DFT results

crystal	space group	case	method	remark	top optical phonon [cm⁻¹]	experimental value
MgPbP₂	I4̄2d, no. 122	-	DFT (LDA)	without LO-TO splitting	364	-
NbNiGe	P4/nmm, no. 129	-	PET-OMat-S (machine-learned potential)	without LO-TO splitting	295	-
CaIn₂P₂	R3̄m, no. 166	-	PET-OMat-S (machine-learned potential)	without LO-TO splitting	277	-
TaIrCo4	F-43m	-	DFT-HSE06	doubtful: the run may have ended in a false, metastable or unconverged electronic or spin state; without LO-TO splitting	325	-
ordered Ga₀.₆₂₅In₀.₃₇₅P	P3m1, no. 156	-	DFT-PBEsol	without LO-TO splitting	378	-
L12 Ni₃Fe	-	-	DFT-PBEsol	without LO-TO splitting	288	-
LaCuO₃	R3̄c, no. 167	biaxial ε∥ = -1.5%, (101̄0) plane	PET-OMAD-S (machine-learned potential)	without LO-TO splitting	532	-
Ga₂AlB₂N₅	Imm2, no. 44	-	rVV10	without LO-TO splitting	966	-
Y₂CuAu	Fm3̄m, no. 225	-	DFT-HSE06	without LO-TO splitting	165	-
ordered BCl₁.₅I₁.₅	P6̄, no. 174	-	HSE06+D3	without LO-TO splitting	952	-
Cd3Zn3SeTe5	P3m1	+2% uniaxial strain along [0001]	DFT-r2SCAN	without LO-TO splitting	212	-
tetragonal potassium niobate	-	ε_[001] = -1%, uniaxial	SevenNet-l3i5 (machine-learned potential)	without LO-TO splitting	611	unstrained KNbO3 (orthorhombic perovskite, Amm2): highest zone-centre phonon = 601 cm⁻¹ (ceramic, Raman)
SrCu₂Te₂	I4/mmm, no. 139	-	HSE12s+SOC	without LO-TO splitting	137	-
RuRhInSn	F4̄3m, no. 216	-	HISS	without LO-TO splitting	185	-
FrKBr₂	R3̄m, no. 166	lattice parameters set to FrKI₂ values	DFT-r2SCAN	without LO-TO splitting	83	-
SrCaPt₃Zn	R3m, no. 160	ε_[11̄00] = +1.5%, uniaxial	DFT-PBEsol	without LO-TO splitting	227	-
PdPtGeSi	Pmc2₁, no. 26	-	DFT-PBEsol	without LO-TO splitting	371	-
CuCdGaS₃	Cm, no. 8	-	DFT-PBEsol	without LO-TO splitting	365	-
ordered In₀.₈Ga₀.₂As	Imm2, no. 44	ε_[100] = -3%, uniaxial	PET-OMAD-S (machine-learned potential)	without LO-TO splitting	243	unstrained In0.8Ga0.2As (alloy, F-43m): highest zone-centre phonon = 250 cm⁻¹ (far-infrared reflectivity)
mercury sulfide	R3m, no. 160	-	DFT-PBEsol	without LO-TO splitting	274	HgS (cinnabar, P3121): highest zone-centre phonon = 347.6 cm⁻¹ (powder, Raman spectroscopy)
Mg₂CdZn₂Te₅	R3m, no. 160	-	DFT-HSE06	without LO-TO splitting	285	-
B2 MnRh	-	-	DFT-HSE06	without LO-TO splitting	218	-
CuHg₂AlS₄	I4̄2m, no. 121	-	DFT-HSE06	without LO-TO splitting	418	-
ThCr2Si2-type LaCo₂P₂	-	external pressure of 6 GPa	vdW-DF2	without LO-TO splitting	354	LaCo2P2 (I4/mmm) at ambient pressure: highest zone-centre phonon = 347.6 cm⁻¹ (single crystal, Raman)
FeGe2	I4/mcm	-2.4% uniaxial strain along [001]	DFT-HSE06	doubtful; without LO-TO splitting	317	-
Cd₂Zn₂S₃Se	R3m, no. 160	-	DFT-r2SCAN	without LO-TO splitting	328	-
BaSrSnO₄	Cmcm, no. 63	-	rigid-ion Morse (force field)	without LO-TO splitting	835	-
Bi4Se2S	R-3m	at 3 GPa	HSE06+D3(BJ)	without LO-TO splitting	235	-
HfRuIrAl	F4̄3m, no. 216	+2% uniaxial deformation along [111], cell otherwise fixed	vdW-DF2	without LO-TO splitting	237	-
Cd₂HfSnO₆	R3, no. 146	biaxial ε∥ = +3%, (0001) plane	DFT-PBEsol	without LO-TO splitting	692	-
Zr₄NiPd	P4/mmm, no. 123	-	SevenNet-l3i5 (machine-learned potential)	without LO-TO splitting	190	-
YRu2SiP	I4mm	-	HISS	without LO-TO splitting	439	-